Calculated properties

With PET-OMat-S+D3(BJ) (machine-learned potential), we obtain for cubic Xe (Fm-3m) a Hill shear modulus of 1.25 GPa, a VRH Young's modulus of 3.34 GPa, an elastic modulus C11 of 4.43 GPa, an elastic modulus C12 of 2.69 GPa, an elastic modulus C44 of 1.60 GPa and a ν_H of 0.330.
Calculations on monoclinic HfCu4GeO8 (C2/m) with GGA-PBEsol yield an E_form of -1.3 eV per atom.
Calculations on tetragonal Ti3SnPb2O9 (P4/mmm) with r²SCAN yield an orientationally averaged effective hole mass (harmonic average) of 0.473 mₑ.
With GGA-PBEsol, we obtain for orthorhombic AlPd2Sr2 (Fdd2) a volume of 24 Å³ per atom. Measurements on AlPd2Sr2 (Fdd2) find a volume of 24.52 Å³/atom (293 K, diffraction).
With PET-OMat-S (machine-learned potential), we obtain for LaAu2SbAs (P4/nmm) a lowest zone-centre optic mode frequency (negative when imaginary) of -32.20 cm-1.
With r²SCAN, we obtain for tetragonal V3Te (I-42m) an E_form of 0.0 eV per atom.
Calculations on a nanosheet of ZrSiTe (+3% uniaxial strain along the shortest lattice vector) with GGA-PBEsol (remark: without LO-TO splitting) yield a highest optical phonon frequency at Γ of 335 cm-1.
Calculations on monoclinic VTaSi6C8 (Pm) with r²SCAN yield a spectral reflectance at 589 nm of 29.11 %, a n at 589 nm of 3.289, an optical constant k at λ = 589 nm of 0.401, a n at 193 nm of 2.886 and an optical constant k at λ = 193 nm of 1.388.
With GGA-PBEsol, we obtain for rhombohedral Be2Hg3S5 (R3m) (remark: doubtful: the gap is so narrow that the bands may be crossed or inverted) a computed energy band gap of 0.1 eV.
With GGA-PBEsol, we obtain for monoclinic EuC2 (C2/c) a bulk elastic modulus of 60 GPa.
With SCAN, we obtain for cubic Pt3Si (Pm-3m) a density of electronic states g(E) within roughly 0.2 eV on either side of the Fermi level of 0.342 states/eV per atom and an average Fermi velocity of 3.722 10⁵ m/s.
Calculations on tetragonal Hf3Ba4O10 (I4/mmm) (-3% [001] uniaxial strain, lateral dimensions fixed) with r²SCAN yield a m_e* of 0.50 mₑ.
With HSE, we obtain for trigonal Lu2YLa3O9 (P3m1) an a of 3.773 Å, a lattice constant c of 17.87 Å, a calculated density of 7.534 g cm⁻³ and a mean nearest-neighbour (NN) spacing of 2.321 Å.
With GGA-PBEsol, we obtain for tetragonal Ni3PdRh3Fe7 (P4mm) (in the Fe7Co3PdNi3 lattice) a mean nearest-neighbour (NN) spacing of 2.462 Å and a mean bond length between the Rh site and its 12 nearest neighbours of 2.544 Å.
With SCAN+rVV10, we obtain for Sc2SiO (R-3m) a density of electronic states g(E) within roughly 0.2 eV on either side of the Fermi level of 0.461 states/eV per atom and an average Fermi velocity of 4.512 10⁵ m/s.
With HSE, we obtain for AgBC4N4 (P-43m) (at 3 GPa) (remark: doubtful) an orientationally averaged effective hole mass (harmonic average) of 4.046 mₑ.
Calculations on tetragonal GaPu (I4/mmm) (+2.25% uniaxial deformation along [110]) with r²SCAN yield a volume of 22 Å³ per atom.
Calculations on Fe2Co2Al7 (C2/m) with EAM (force field) yield a volume of 15 Å³ per atom.
With r²SCAN, we obtain for orthorhombic CuNiLa2Si4 (Amm2) ((001) plane strained biaxially by -1.2%) a volume of 18 Å³ per atom.
With PET-OMat-S (machine-learned potential), we obtain for tetragonal Pt5LaAs (P4/mmm) a bulk elastic modulus of 151 GPa.
With r²SCAN, we obtain for orthorhombic VK2Cl3F (Immm) (spin-paired calculation) a volume of 22 Å³ per atom.
Calculations on orthorhombic Cu3Sr2O5 (Cmmm) ((010) plane strained biaxially by +1%) with r²SCAN yield a volume of 13 Å³ per atom.
Calculations on monoclinic ScSeF (C2/m) with SevenNet-0+D3(BJ) (machine-learned potential) yield a volume of 18 Å³ per atom.
Calculations on monoclinic GaAsAl4N2P4 (Cm) with GGA-PBEsol yield a m_e* of 0.39 mₑ.